- rock-salt zirconium mononitride in Fm-3m, cubic: DFT-PBE Fermi-level density of states 0.348 states/eV per atom, average band velocity magnitude at EF 9.903 10⁵ m/s, polycrystalline shear modulus in the Voigt-Reuss-Hill approximation 152.6 GPa, Young's modulus (Voigt–Reuss–Hill average) 380.5 GPa, elastic modulus C11 533.4 GPa, elastic modulus C12 109.2 GPa; vs expt.: shear modulus = 157 GPa (cubic rocksalt), Young's modulus = 510 GPa (fcc), C11 = 471 GPa (rock salt), C12 = 88 GPa (rock salt)
- VPt3Te8 in P2/m, monoclinic: PBE+D3(BJ) magnetic moment per atom 0.17 μB per atom
- delta′-dititanium nitride in I41/amd, tetragonal, +1.5% biaxial (001) strain at constant perpendicular cell length: PET-OMat-S (machine-learned potential) energy difference ΔE with respect to the unstrained lattice 8.555 meV atom⁻¹, average in-plane stress (tensile positive) 6.725 GPa
- cubic BZO, optimized from Pm-3m input geometry: GW (G0W0@PBE) calculated band gap 4.61 eV; vs expt.: band gap = 4.8 eV (cubic perovskite, powder, UV-visible spectroscopy)
- MoWS2Se2 in P3m1, trigonal: vdW-DF-C09 (remark: doubtful: it includes the strain energy of another functional's geometry) formation energy from the elements -0.86 eV atom⁻¹
- zirconium titanate in Pmn21, orthorhombic, -1% (001) biaxial strain: DFT-PBEsol a-axis lattice constant 3.853 Å, cell length b 6.171 Å, length of lattice vector c 9.415 Å, crystallographic density Dx 3.013 g cm⁻³, avg. NN distance rNN 1.884 Å, minimum distance from O to its nearest neighbors 1.796 Å; vs expt.: unstrained ZrTiO4 (orthorhombic, Pbcn): density = 5.15 g/cm³ (theoretical density from unit cell)
- Sc2AlN3 in P-3m1, trigonal, uniaxial strain ∥ [11-20]: +2%: rVV10 calculated direct gap Eg,dir 1.377 eV
- ScInAlN3 in P3m1: DFT-PBEsol (remark: without LO-TO splitting) highest optical phonon frequency at Γ 662 cm⁻¹
- Ti2VCN2 in P-3m1, trigonal, uniaxial strain ∥ [0001]: +1.6%: PET-MAD-S 1.6 (machine-learned potential) V/N 9.5 Å³/atom
- Ga6O in R-3m, rhombohedral: DFT (LDA) formation energy from the elements -0.34 eV atom⁻¹
- InGa2Al2Sb5 in Cm, monoclinic, +2.4% (010) biaxial strain: DFT-PBE V/N 32.4 Å³/atom
- Janus SnSSe in P3m1, +3.6% uniaxial strain along [11-20], other dimensions held: PBE+D3(BJ) frequency of the lowest Γ-point optical mode (negative values denote imaginary frequencies) 134.8 cm⁻¹
- Fe3RhN in Pm-3m, cubic, -1.6% (111) biaxial strain: DFT-PBE magnetic moment per atom 1.35 μB per atom; vs expt.: unstrained Fe3RhN (Pm-3m): saturation moment per atom = 1.66 μB (powder, saturation magnetisation)
- W3MoO12 in Pmm2, +0.8% biaxial strain in the (001) plane: DFT-PBEsol longest center-to-vertex distance in the W coordination polyhedron 1.907 Å, out-of-plane strain normal to (001) -0.709 %
- Cd2HgZnSe4 in Cm: DFT-PBEsol first-shell ⟨d⟩ at the Se site 2.658 Å
- Mn2CoNi in P4/mmm, tetragonal: MACE-MPA-0 (machine-learned potential) V/N 12.3 Å³/atom
- lutetium tantalate in P-4m2, tetragonal, under 9 GPa: PET-MAD-S 1.6 (machine-learned potential) V/N 10.6 Å³/atom; vs expt.: LuTaO4 (P2/c) at ambient pressure: volume = 11.92 Å³/atom (diffraction)
- Ga2SeS in P63mc, hexagonal, -0.5% (0001) biaxial strain: PBE+D3(BJ) harmonic average of the effective mass of holes over crystal directions 0.331 m0, energy difference ΔE with respect to the unstrained lattice 0.560 meV atom⁻¹, average in-plane stress (tensile positive) -0.618 GPa
- hexagonal LiZnSb in P63mc, at 1.5 GPa: DFT-r2SCAN a-axis lattice constant 4.381 Å, length of lattice vector c 7.095 Å, crystallographic density Dx 5.466 g cm⁻³, avg. NN distance rNN 2.701 Å, minimum distance from Sb to its nearest neighbors 2.662 Å, volume change -2.686 %; vs expt.: LiZnSb (GaGeLi type, P63mc) at ambient pressure: density = 5.222 g/cm³; LiZnSb (P63mc) at ambient pressure: a = 4.428, c = 7.154 Å (powder XRD)
- ZnSnGe2O7 in C2, monoclinic: MACE-MPA-0 (machine-learned potential) frequency of the lowest Γ-point optical mode (negative values denote imaginary frequencies) -55.25 cm⁻¹
- aluminum nitride: DFT-PBE frequency of the lowest Γ-point optical mode (negative values denote imaginary frequencies) 235.0 cm⁻¹
- Cd2ZnCl6 in C2/m, -0.8% biaxial strain in the (010) plane: PBE+D3(BJ) calculated direct gap Eg,dir 3.705 eV
- alpha-cristobalite silicon dioxide in P41212, tetragonal, +2.4% (001) biaxial strain: non-SCC DFTB (tight binding) energy difference ΔE with respect to the unstrained lattice 3.369 meV atom⁻¹, average in-plane stress (tensile positive) 1.611 GPa
- VInO3 in R3c, rhombohedral: DFT-PBE formation energy from the elements -1.84 eV atom⁻¹